PET-MAD-S 1.6 (machine-learned potential) predicts that C1 N3 Zr4 (Pm-3m) has a polycrystalline P-wave velocity of 7.620 km s⁻¹, a transverse elastic wave velocity in the polycrystal of 4.607 km s⁻¹ and a θD from the mean sound velocity of 655.6 K. PBE gives Cd2 S1 Se1 (P-4m2) (biaxial ε∥ = -1.2%, (001) plane) a CBM effective mass of 0.08 m₀. MACE-MPA-0 (machine-learned potential) predicts that Ca1 S1 Sr1 Te1 (R3m) (+2% [0001] uniaxial strain, lateral dimensions fixed) has an E_strain of 2.425 meV atom⁻¹ and a uniaxial stress σ (positive in tension) of 1.280 GPa. PBEsol gives t-hafnium(IV) oxide (remark: doubtful) a total (electronic + ionic) dielectric constant of 61.4. In the lab, HfO2 (phase not stated) shows a static permittivity of 24. GLLB-SC predicts that an isolated sheet of Ge1 Se2 Sn1 (biaxial strain ε∥ = +3.6%) has a calculated band-gap energy of 2.16 eV. PBEsol gives Ca2Ge (Pnma) (-1% biaxial strain in the (001) plane) an E_strain of 1.264 meV atom⁻¹ and an average in-plane stress (tensile positive) of -0.678 GPa. PBEsol gives Ge5 Si1 Sn2 (P3m1) (biaxial ε∥ = -0.8%, (0001) plane) a relative change in the (0001) interplanar spacing of 0.296 %. vdW-DF-cx predicts that HfZrO4 (Cmmm) (remark: doubtful: it includes the strain energy of another functional's geometry) has an energy difference ΔE with respect to the R-3m phase of 17.52 meV atom⁻¹. LDA predicts that Gd1 Tl1 Zn1 (P6_3/mmc) has a magnetic moment of 2.41 μB/atom. PET-MAD-S 1.6+D3(BJ) (machine-learned potential) predicts that wurtzite indium mononitride (biaxial ε∥ = -2.25%, (10-10) plane) (remark: without LO-TO splitting) has a top zone-centre optical mode of 593 cm⁻¹. When InN (F-43m) is measured, the highest zone-centre phonon is 457 cm⁻¹ (film, Raman scattering). rev-vdW-DF2 predicts that Al1 W1 (Cmmm) has a calculated band-gap energy of 0.00 eV. PBE+D3(BJ) predicts that Hf2 Se4 Te2 Zr1 (C2/m) (biaxial ε∥ = +1.2%, (100) plane) has a longest Hf–neighbour distance in the first coordination sphere of 2.887 Å and a relative change in the (100) interplanar spacing of -0.580 %. r²SCAN gives Ag1 Cu2 Sn1 (Pm) (+3.6% [001] uniaxial strain, lateral dimensions fixed) a mean nearest-neighbor separation of 2.683 Å, a minimum distance from Cu to its nearest neighbors of 2.620 Å and a longest Cu–neighbour distance in the first coordination sphere of 3.421 Å. PBE+D4 predicts that zinc-blende ZnS (F-43m) (remark: doubtful: it includes the strain energy of another functional's geometry) has a ΔE relative to P63mc (form 1) of -3.19 meV atom⁻¹. PBE predicts that Al1 Ga3 P2 Sb2 (Fmm2) has a ΔHf of -0.24 eV atom⁻¹. PBE gives sphalerite-type cadmium(II) telluride a density ρ of 5.557 g/cc, a mean nearest-neighbor separation of 2.856 Å, a unit-cell edge length a of 6.595 Å and a Cd-site bond length averaged over the 4 nearest neighbours of 2.856 Å. In experiments on it, the density is 5.85 g/cm³ (polycrystal, hot-pressed) and a = 6.48 Å (β, cubic). GLLB-SC gives B1 Mg1 Na1 O3 (C2/c) (-1% [100] uniaxial strain) a CBM effective mass of 0.53 m₀. LDA gives Sb2 Se5 Sn2 (Cm) an atomic volume of 26.9 Å³/atom. PBE predicts that Ga1 Mg1 N4 Sn1 Y1 (Pm) has a calculated band-gap energy of 0.86 eV. PBE predicts that Ba2 Mo1 O8 Ru1 Sr2 (Amm2) (biaxial ε∥ = -1%, (001) plane) (remark: doubtful: the gap is so narrow that the bands may be crossed or inverted) has a calculated band-gap energy of 0.12 eV. PBEsol+D3(BJ) predicts that H6 Li1 Na1 Si1 (F-43m) (+1% [111] uniaxial strain) (remark: without LO-TO splitting) has a top zone-centre optical mode of 1972 cm⁻¹. PBEsol gives Co1 Mg1 O2 (Pmc2_1) (biaxial ε∥ = -1.5%, (001) plane) a longest O–neighbour distance in the first coordination sphere of 1.978 Å and a relative change in the (001) interplanar spacing of 1.700 %. LAK gives Ga3 Y1 (Pm-3m) a mean density of states in a window of roughly ±0.2 eV centred on EF of 0.386 states/eV per atom. PBEsol predicts that MnFe3 (P-6m2) (remark: doubtful) has an energy difference ΔE with respect to the Cmmm phase of -79.29 meV atom⁻¹.